formula & symmetry & case & theory & remark & result & experimental value \\
\hline
Ni$_{2}$Cu$_{3}$Co$_{3}$ & P$\bar{6}$m2, no. 187 & in the Ni$_{2}$Cu$_{3}$Al$_{3}$ lattice & PBE & - & magnetization M 0.82 μB/atom & - \\
Al$_{3}$S$_{4}$ & Fd$\bar{3}$m, no. 227 & sheared by +3.38% between the [001] and [110] axes & PBEsol & - & density of states N(E) averaged over approximately E$_{F}$ ± 0.4 eV 0.230 states/eV per atom; elastic strain energy 1.923 meV atom⁻¹; τ$_{shear}$ 0.999 GPa & - \\
NiTe$_{2}$ & Pa$\bar{3}$, no. 205 & - & PBE+D3(BJ) & - & modulus of rigidity (Hill average) 37.19 GPa; Hill-averaged Young's modulus 97.98 GPa; second-order elastic constant C$_{11}$ 144.2 GPa; second-order elastic constant C$_{12}$ 61.86 GPa; second-order elastic constant C$_{44}$ 34.77 GPa; Hill-averaged Poisson ratio 0.317 & - \\
La$_{2}$ScFeO$_{6}$ & P4/mmm, no. 123 & - & PBEsol & - & ρ 6.568 g/cm3; mean nearest-neighbour distance 2.079 angstrom; lattice parameter along the a axis 3.933 angstrom; lattice parameter c 7.757 angstrom; average of the 6 shortest interatomic distances from the Fe site 1.926 angstrom & - \\
GeSb$_{2}$SeTe$_{3}$ & - & nanosheet & PBEsol & - & lattice parameter along the a axis 4.139 angstrom; mean nearest-neighbour distance 2.919 angstrom; vertical height h between the lowest and highest atoms 10.64 angstrom; minimum distance from Te to its nearest neighbors 2.786 angstrom; first-shell Te bond distance (max.) 3.184 angstrom & - \\
α-MoSi2 & I4/mmm & +1.6% uniaxial strain along [110], other dimensions held & rSCAN & - & density of states N(E) averaged over approximately E$_{F}$ ± 0.2 eV 0.071 states/eV per atom & - \\
Ga$_{2}$PAs & P3m1, no. 156 & - & r2SCAN & - & harmonic mean of the directional hole effective masses 0.235 m0 & - \\
Zn$_{4}$S$_{3}$Se & P3m1, no. 156 & ε$_{biax}$ = -1% in the (0001) plane & PBE & - & (0001) out-of-plane strain 0.596 % & - \\
B2 AuZn & - & - & PBE & doubtful & average Fermi velocity 15.21 10⁵ m/s & - \\
TaGaC2 & P6_3mc & keeping the GaVC2 lattice & PBE0 & - & calculated energy gap 1.50 eV & - \\
AgAl & P$\bar{6}$m2, no. 187 & ε$_{biax}$ = +2.4% in the (0001) plane & PET-MAD-S 1.6 (machine-learned potential) & without LO-TO splitting & highest Γ-point phonon frequency 241 1/cm & - \\
La$_{2}$ScAlO$_{6}$ & Fm$\bar{3}$m, no. 225 & - & MACE-MPA-0 (machine-learned potential) & - & bulk elastic modulus 179 GPa & - \\
GeSiO$_{4}$ & C2, no. 5 & at a pressure of 12 GPa & PET-OMat-S (machine-learned potential) & - & V/N 12.2 Å3/atom & - \\
La-123 (Ba$_{2}$LaCu$_{3}$O$_{7}$) & - & +1% uniaxial deformation along [001] & PBEsol & - & elastic strain energy 0.427 meV atom⁻¹ & - \\
wurtzite HgTe & - & ε$_{biax}$ = +1.2% in the (11$\bar{2}$0) plane & PBE & - & V/N 37.4 Å3/atom & unstrained HgTe (F-43m): volume = 33.85 Å³/atom (diffraction) \\
SnGeO4 & Cmmm & +3% uniaxial strain along [100] & PBEsol & - & frequency of the lowest Γ-point optical mode (negative values denote imaginary frequencies) 129.3 1/cm & - \\